Computed values

- zinc-blende GaN: r2SCAN+D4 volume 11.3 Å³/atom; vs measured: GaN (P63mc): volume 11.52 Å³/atom (diffraction)
- rhombohedral InS (R3m, no. 160): vdW-DF2 volume 29.7 Å³/atom; vs measured: InS (Pnnm): volume 23.29 Å³/atom (diffraction)